Simulation summary

Q: What does vdW-DF2 give for V₂Nb₂C₃N (R3̄m)?
A: The volume is 10.7 Å³/atom.

Task: estimate the PBE+U result for Ta₂Bi₂MnO₉ (Cmc2₁).
Answer: calculated k-mesh bandgap (can be wider than the actual bandgap, values under 0.1 eV given as 0) 2.89 eV

Q: What does DFT (LDA) give for Hg₃GeO₄ (P1) (-1.5% (100) biaxial strain)?
A: The electron band mass is 0.57 mₑ.

Q: What does DFT-PBEsol give for InHg₂AgSe₂S₂ (P1)?
A: The calculated energy band gap is 0.00 eV.

Q: What does DFT-HSE06 give for rock-salt InAs (Fm-3m)?
A: The density of electronic states g(E) within roughly 0.2 eV on either side of the Fermi level is 0.491 states/eV per atom and the avg. Fermi velocity vF is 8.738 10⁵ m/s.

Q: What does DFT-r2SCAN give for Al₂GaScO₆ (P3̄m1)?
A: The a is 3.140 Å, the cell length c is 11.66 Å, the volumetric mass density is 4.413 g cm⁻³, the avg. NN distance rNN is 1.901 Å, the minimum first-shell distance around O is 1.813 Å and the largest O–ligand distance in the first coordination shell is 2.101 Å.

Task: estimate the r²SCAN+D3(BJ) result for C₆H₂Br₂N₂O (P2₁2₁2₁) (at 4 GPa) (remark: without LO-TO splitting).
Answer: highest phonon wavenumber at q = 0 (without LO–TO splitting) 3243 cm-1

Task: estimate the DFT-HSE06 result for SiGe (Pmma).
Answer: calculated energy band gap 0.92 eV
Experiment gives Si0.5Ge0.5 (alloy, amorphous) an optical gap of 1.43 eV (film, hydrogenated a-Si,Ge:H, about 50 at.% Ge, magnetron sputtered, Tauc plot).

Task: estimate the SCAN result for Mg2SnZnO4 (P2/m) (at 16 GPa).
Answer: volume 10.2 Å³/atom

Task: estimate the DFT-HSE06 result for NaSeO₄ (P1̄) (lattice parameters set to NaSO₄ values).
Answer: energy at which optical absorption first reaches 10 per micrometre 6.652 eV, R(589 nm) 6.022 %, real part of the complex refractive index at 589 nm 1.650, k at 589 nm 0.000, real part of the complex refractive index at 193 nm 2.032 and k at 193 nm 0.081

Task: estimate the DFT-HSE06 result for Ag₂BaSiO₃Se (Cmm2).
Answer: largest Ba–ligand distance in the first coordination shell 2.835 Å

Q: What does DFT-PBEsol give for FeY₂BiO₆ (R3) (remark: not the ground state)?
A: The volume is 13.7 Å³/atom.

Q: What does evGW@r²SCAN give for ScNaTe₂ (P6₃/mmc)?
A: The calculated energy band gap is 2.20 eV.
In experiments on ScNaTe2 (R-3m), the band gap is 1.2 eV (powder, optical absorption).

Task: estimate the DFT-r2SCAN result for NbTl₂CsTe₄ (I4̄2m).
Answer: calculated lowest direct bandgap 1.834 eV

Task: estimate the DFT-r2SCAN result for WNb₆TaC₄ (P3m1) (at 4 GPa).
Answer: ΔV/V0 -1.556 %

Task: estimate the SevenNet-l3i5 (machine-learned potential) result for UAgSi (P63/mmc).
Answer: incompressibility 123 GPa